Calculated properties

## Ti2PtPdSi2 (space group Pmn21)
r²SCAN results
first-shell Si bond distance (max.): 2.769 angstrom

## YRh3B (space group Pm-3m), using the LaRh3B cell parameters
PBE results
density of states N(E) averaged over approximately EF ± 0.2 eV: 0.774 states/eV per atom
intraband plasma frequency ωp (isotropic average): 3.527 eV
ρ × λ (directional average): 12.38 10⁻¹⁶ Ω m²

## InS (space group Fm-3m)
PBEsol results
atomic volume: 22.3 Å^3/atom
experimental value: InS (Pnnm): volume = 23.29 Å³/atom (diffraction)

## FeCo3PtNi3 (space group P-4m2)
MACE-MPA-0 (machine-learned potential) results
elastic stiffness coefficient c44: 140.5 GPa